Calculations on C$_{10}$H$_4$Br$_2$N$_4$S$_4$ [P2$_1$/c] (at 4 GPa) with HSE06+D3(BJ) yield an electron effective mass of 1.34 m_e.
Calculations on HfLaNO$_2$ [Pmma] with DFT-HSE06 yield a calculated smallest direct gap of 2.280 eV. When HfLaNO2 (Pnma) is measured, the band gap is 3.35 eV.
Calculations on Sn$_3$HfS$_7$Se [R3m] (-1.6% biaxial strain in the (0001) plane) with DFT-PBEsol yield a volume of 23 Å³/atom.
Calculations on AlInCu$_4$ [C2/m] with DFT-HSE06 yield a calculated band gap of 0.0 eV.